DFT results

[PET-OMAD-S (machine-learned potential)] Ti2AgCuGa2 (P-6m2, no. 187), pressurized to 12 GPa: atomic volume = 13.8 Å^3/atom
[PBEsol] CsKSb2SSe3 (P1, no. 1), (001)-plane biaxial strain: -0.75%: atomic volume = 35.0 Å^3/atom
[Stillinger-Weber (force field)] Cd4SSe3 (R3m), +2% biaxial strain in the (0001) plane: atomic volume = 27.7 Å^3/atom
[HSE06] MgLiVO4 (Cmcm, no. 63), pressurized to 10 GPa: atomic volume = 9.9 Å^3/atom [observed: MgLiVO4 (Cmcm) at ambient pressure: volume = 10.80 Å³/atom (293 K, diffraction)]
[r²SCAN+rVV10] NbRu4Mo (P-6m2, no. 187): atomic volume = 14.6 Å^3/atom
[PET-MAD-S 1.6 (machine-learned potential)] Tl2S (P-3m1, no. 164): atomic volume = 31.0 Å^3/atom [observed: volume = 28.71 Å³/atom (diffraction)]
[r²SCAN] Au3PS4 (I-42m): atomic volume = 21.0 Å^3/atom
[r²SCAN+D3(BJ)] Sb4Se4Br3Cl (Cm, no. 8): atomic volume = 29.5 Å^3/atom
[r²SCAN] β-MoSi2, (10-10)-plane biaxial strain: +1.2%: atomic volume = 13.5 Å^3/atom [observed: unstrained MoSi2 (I4/mmm): volume = 13.42 Å³/atom (diffraction)]
[TM] BeOsGe (I4mm, no. 107): atomic volume = 12.0 Å^3/atom
[PBEsol] ReNi8 (I4/mmm, no. 139): atomic volume = 10.8 Å^3/atom
[HSE06+D3(BJ)] BSe (R-3m, no. 166), (0001)-plane biaxial strain: -0.8%: atomic volume = 15.2 Å^3/atom